First-principles data

- Hf2Si in I4/mcm, -3% uniaxial strain along [100]: PBEsol electronic density of states near the Fermi level (within about 0.2 eV) 0.425 states/eV per atom, elastic strain energy 12.02 meV per atom, stress along the uniaxial loading direction (positive for tension) -6.954 GPa
- Fe3Sn2 in R-3m, +1.5% biaxial strain in the (0001) plane: PBEsol electronic density of states near the Fermi level (within about 0.2 eV) 0.560 states/eV per atom, spin polarization near the Fermi level 11.87 %, highest spin moment of any atom 2.083 μ_B, elastic strain energy 5.794 meV per atom, average of the two in-plane principal stresses (tension taken as positive) 4.013 GPa [expt.: unstrained Fe3Sn2 (R-3m): ordered moment 2.1 μB (single crystal, for Fe, 5 K, saturation magnetization per Fe)]
- SnHfS<sub>2</sub>Se<sub>2</sub> in No. 8: r2SCAN+D3(BJ) electronic density of states near the Fermi level (within about 0.2 eV) 0.081 states/eV per atom
- ordered NiGe<sub>0.5</sub>Si<sub>0.5</sub> in No. 129, +1.5% isotropic strain within the (001) plane: LDA (remark: doubtful) electronic density of states near the Fermi level (within about 0.2 eV) 0.311 states/eV per atom
- Ba2CaTcO6 in I4/m: r2SCAN electronic density of states near the Fermi level (within about 0.2 eV) 0.560 states/eV per atom
- TaMoC2 in P-6m2: HSE06 electronic density of states near the Fermi level (within about 0.2 eV) 0.367 states/eV per atom, mean carrier speed at the Fermi energy 5.045 10⁵ m/s
- Ti2TaSn in P42/mmc, -2% biaxial strain in the (001) plane: r2SCAN electronic density of states near the Fermi level (within about 0.2 eV) 1.526 states/eV per atom, elastic strain energy 13.19 meV per atom, average of the two in-plane principal stresses (tension taken as positive) -6.039 GPa
- Cu<sub>4</sub>YLaSi<sub>4</sub> in No. 65: mBEEF electronic density of states near the Fermi level (within about 0.2 eV) 0.239 states/eV per atom
- Pt<sub>3</sub>La in No. 221: LDA electronic density of states near the Fermi level (within about 0.2 eV) 0.574 states/eV per atom, mean carrier speed at the Fermi energy 4.660 10⁵ m/s
- GaB<sub>4</sub>AsSb<sub>4</sub> in No. 8, (001) in-plane biaxial strain of -3.6%, no out-of-plane cell relaxation: optB88-vdW electronic density of states near the Fermi level (within about 0.2 eV) 0.055 states/eV per atom
- Al<sub>2</sub>CuPt<sub>2</sub>CoTi<sub>2</sub> in No. 115: r2SCAN (remark: not the ground state) electronic density of states near the Fermi level (within about 0.2 eV) 0.273 states/eV per atom, spin polarization near the Fermi level 9.92 %, highest spin moment of any atom 1.713 μ_B
- Co<sub>4</sub>IrTa in No. 216: BLYP electronic density of states near the Fermi level (within about 0.2 eV) 1.668 states/eV per atom, spin polarization near the Fermi level -56.55 %, highest spin moment of any atom 1.213 μ_B
- Nb3Ru4In in R-3m, -1.5% biaxial strain in the (0001) plane: rMS-RPBEl electronic density of states near the Fermi level (within about 0.2 eV) 1.016 states/eV per atom
- Al<sub>3</sub>Pd<sub>2</sub>Hf<sub>3</sub> in No. 189, uniaxial strain ∥ [1-100]: -2%: r2SCAN electronic density of states near the Fermi level (within about 0.2 eV) 0.521 states/eV per atom
- TiS<sub>2</sub> (titanium disulphide) in No. 166, under 4 GPa: BEEF-vdW electronic density of states near the Fermi level (within about 0.2 eV) 0.159 states/eV per atom, mean carrier speed at the Fermi energy 2.989 10⁵ m/s
- CoLa<sub>2</sub>MgO<sub>6</sub> in No. 148, uniaxial strain ∥ [0001]: +1.6%: r2SCAN electronic density of states near the Fermi level (within about 0.2 eV) 0.567 states/eV per atom, spin polarization near the Fermi level -100 %, highest spin moment of any atom 0.748 μ_B
- CrHfTi in No. 74: HSEsol electronic density of states near the Fermi level (within about 0.2 eV) 0.943 states/eV per atom
- Re2MoTe6 in C2/m, on the lattice of Ta2MoTe6: SCAN electronic density of states near the Fermi level (within about 0.2 eV) 0.801 states/eV per atom
- Pd<sub>3</sub>V in No. 221: r2SCAN+SOC (remark: doubtful: the cells may be in different spin or electronic states, so their differences needn't come from the stated change) electronic density of states near the Fermi level (within about 0.2 eV) 1.187 states/eV per atom, highest spin moment of any atom 1.690 μ_B
- ordered Y<sub>2</sub>S<sub>0.5</sub>Se<sub>2.5</sub> in No. 12, using the Sc<sub>4</sub>SSe<sub>5</sub> cell parameters: r2SCAN electronic density of states near the Fermi level (within about 0.2 eV) 0.110 states/eV per atom
- Cr3CoAl4 in P4/mmm: WC electronic density of states near the Fermi level (within about 0.2 eV) 0.529 states/eV per atom, spin polarization near the Fermi level -20.90 %, highest spin moment of any atom 2.539 μ_B
- Ga<sub>5</sub>CoZr in No. 123, using the LuCoGa<sub>5</sub> cell parameters: r2SCAN electronic density of states near the Fermi level (within about 0.2 eV) 0.356 states/eV per atom
- PbNi<sub>6</sub>Cr in No. 123: AM05 electronic density of states near the Fermi level (within about 0.2 eV) 0.954 states/eV per atom, spin polarization near the Fermi level 61.74 %, highest spin moment of any atom 1.523 μ_B
- TaCoNi in Cmcm: LDA electronic density of states near the Fermi level (within about 0.2 eV) 0.744 states/eV per atom
- La<sub>2</sub>MgC<sub>2</sub> in No. 139: AM05 electronic density of states near the Fermi level (within about 0.2 eV) 0.808 states/eV per atom
- SnNi<sub>6</sub>Sr<sub>2</sub> in No. 12, uniaxial [100] strain of +1%, laterally clamped: MGGAC electronic density of states near the Fermi level (within about 0.2 eV) 0.824 states/eV per atom
- Fe<sub>6</sub>N in No. 162: rev-vdW-DF2+SOC electronic density of states near the Fermi level (within about 0.2 eV) 1.069 states/eV per atom, highest spin moment of any atom 1.913 μ_B, maximum on-site orbital magnetic moment (absolute value) 0.046 μ_B
- CuAg<sub>2</sub>SiO<sub>4</sub> in No. 82: PBEsol electronic density of states near the Fermi level (within about 0.2 eV) 0.675 states/eV per atom, spin polarization near the Fermi level -76.43 %, highest spin moment of any atom 0.497 μ_B
- δ-TaN in Fm-3m: PBEsol electronic density of states near the Fermi level (within about 0.2 eV) 0.410 states/eV per atom, mean carrier speed at the Fermi energy 9.732 10⁵ m/s, G<sub>VRH</sub> 130.1 GPa, aggregate Young's modulus Y (VRH) 348.2 GPa, elastic constant C<sub>11</sub> 783.9 GPa, elastic constant C<sub>12</sub> 145.9 GPa [expt.: TaN (hexagonal): Young's modulus 590 GPa]
- ordered Zr<sub>0.5</sub>Hf<sub>0.5</sub>WC<sub>2</sub> in No. 12: PBEsol electronic density of states near the Fermi level (within about 0.2 eV) 0.285 states/eV per atom
- Ta<sub>2</sub>NiSe<sub>6</sub> in No. 12, under 0.5 GPa: r2SCAN+rVV10 electronic density of states near the Fermi level (within about 0.2 eV) 0.164 states/eV per atom
- AlFe<sub>2</sub>Nb in No. 123: TPSS electronic density of states near the Fermi level (within about 0.2 eV) 0.511 states/eV per atom, mean carrier speed at the Fermi energy 1.868 10⁵ m/s